Ba2H6Zn in Fm-3m by LDA => calculated band gap 1.39 eV
KHgAs in Cmcm by r2SCAN+rVV10 => calculated band gap 0.79 eV [measured: KHgAs (P63/mmc): band gap = 0.14 eV (single crystal, thermal activation fit of resistivity)]
As2MgO6 in P-31m by HSE06 => calculated band gap 5.34 eV
Nb3Re in Immm by PBEsol => calculated band gap 0.00 eV
HoNbC2 in Fd-3m by r2SCAN (remark: 4f levels left out) => calculated band gap 0.00 eV
cubic elpasolite Cs2F6KY by HSE06 => calculated band gap 8.91 eV
CsHPd2 in Fd-3m by r2SCAN => calculated band gap 1.10 eV
GaHKSb in P3m1 by HSE06 => calculated band gap 1.48 eV
NaTiSb in P4/nmm by PBE => calculated band gap 0.00 eV
Rb2O in Pnma by HSE06 => calculated band gap 3.39 eV
B3H12KZn in R3 by r2SCAN+rVV10 => calculated band gap 6.38 eV
Cs4ZrTe3Se in P21/m by HSE06 => calculated band gap 3.02 eV
PdPo3Te2 in P-3m1 by r2SCAN => calculated band gap 0.00 eV
demicheleite-(I) (BiSI) in Pnma by an optimally tuned hybrid with spin-orbit coupling => calculated band gap 1.93 eV [measured: optical gap = 1.56 eV (light polarised E parallel to c)]
CaV2O6 in C2/m by G0W0 with spin-orbit coupling => calculated band gap 4.34 eV
lithium gallate in I-42d by evGW0 => calculated band gap 6.50 eV [measured: LiGaO2 (orthorhombic, Pna21): band gap = 5.6 eV]